DFT results

crystal	symmetry	system	experiment	method	remark	result
Sn4Se3Te	-	sheet	-	DFT-LDA	-	calculated band gap 0.9 eV
CdAl4Sb4Te	No. 160	-	-	r²SCANh	-	calculated smallest direct gap 1.994 eV
Pb2Cd2SnSe5 (lead cadmium tin selenide)	No. 12	-	-	r2SCAN meta-GGA	-	formation energy -0.6 eV per atom
In4AsSb3	Fmm2	-	-	r2SCAN meta-GGA	-	energy relative to the Pmm2 order -2.025 meV/atom
AlB4N5	I-4m2	-1.5% biaxial strain in the (100) plane	-	r2SCAN meta-GGA	-	hole mass (harmonic mean over directions) 0.927 m_e; energy relative to the unstrained cell 9.059 meV/atom; mean in-plane stress, positive in tension -14.23 GPa
Ba2IrAl intermetallic	No. 160	-	-	r2SCAN meta-GGA	-	bulk modulus 20 GPa
La12Sn3Al intermetallic	No. 123	-	-	DFT (PBEsol)	-	density of states within about 0.4 eV of the Fermi level 1.177 states/eV per atom; shear modulus (Hill average) 26.41 GPa; Young's modulus (Hill average) 66.78 GPa; elastic constant C11 71.31 GPa; elastic constant C12 35.17 GPa; elastic constant C13 34.98 GPa
AgGaS2 (silver gallium sulfide)	No. 160	-	-	r2SCAN meta-GGA	-	electron effective mass 0.31 electron masses
Fe9Co2Pd intermetallic	No. 123	-	-	optPBE-vdW	-	density of states within about 0.4 eV of the Fermi level 0.832 states/eV per atom; spin polarisation near the Fermi level -25.05 %; largest spin moment on one atom 2.635 μB
IrC6N6H3	P-31m	-	-	optB88-vdW+U	-	calculated smallest direct gap 5.454 eV
Nb3CrAl2C2 (niobium chromium aluminum carbide)	No. 156	-	-	PBEsol+SOC	-	density of states within about 0.2 eV of the Fermi level 0.439 states/eV per atom
hcp Al	P63/mmc	+0.8% uniaxial strain along [0001]	unstrained Al (Fm-3m): band gap = 0 eV (a metal, no gap)	OFR2	-	calculated band gap 0.0 eV
LuFeGe2 (lutetium iron germanide)	No. 63	-4.5% biaxial strain parallel to (001), zero out-of-plane strain	-	r2SCAN meta-GGA	-	density of states within about 0.2 eV of the Fermi level 0.710 states/eV per atom; energy relative to the unstrained cell 58.14 meV/atom; mean in-plane stress, positive in tension -13.65 GPa
Ru3Ir4Co intermetallic	No. 38	uniaxial [100] strain of -1.5%	-	r2SCAN meta-GGA	-	density of states within about 0.2 eV of the Fermi level 1.001 states/eV per atom; energy relative to the unstrained cell 4.071 meV/atom; uniaxial stress, positive in tension -6.685 GPa
monoclinic tungsten trioxide	No. 14	biaxial ε∥ = +1.5%, (010) plane	unstrained WO3 (P21/c): band gap = 2.6 eV	HSE06 hybrid DFT	-	calculated band gap 2.5 eV
Zr3Si5C8	No. 156	-	-	MGGAC	-	hole mass (harmonic mean over directions) 0.444 m_e
NpSb2	P4/nmm	-	-	DFT (PBEsol)	not the ground state; without LO-TO splitting	highest zone-center phonon 152 cm⁻¹
BaSrCuP2	Cmc21	-	-	revTPSS	-	density of states within about 0.2 eV of the Fermi level 0.588 states/eV per atom
B5PAs3Sb	No. 160	biaxial ε∥ = +2%, (10-10) plane	-	HSE06 hybrid DFT	-	strain normal to the (10-10) plane -0.569 %
POF	No. 4	-	-	r²SCAN+D3(BJ)	-	calculated band gap 4.3 eV
IrCo5Ni4 intermetallic	No. 156	under 2.5 GPa pressure	-	MACE-MPA-0 (machine-learned potential)	-	volume 11 Å³ per atom
PtPdGe2Si2	No. 166	-	-	r2SCAN meta-GGA	-	density 8.145 g/cm³; mean distance to the nearest neighbour 2.536 Å; lattice constant a 4.198 Å; lattice constant c 20.15 Å; mean distance from the Pt site to its 8 nearest neighbours 2.567 Å
Li2MoF6 (lithium hexafluoromolybdate(IV))	No. 149	-	-	SCAN	-	density of states within about 0.2 eV of the Fermi level 0.859 states/eV per atom; spin polarisation near the Fermi level 100 %; largest spin moment on one atom 1.738 μB
AgCNS	C2/c	-	AgCNS (C2/c): band gap = 3.4 eV (powder, nanostructure, diffuse reflectance)	DFT (PBEsol)	doubtful: it relaxed to a cell whose proportions differ from the given one's by over 8%	calculated band gap 2.2 eV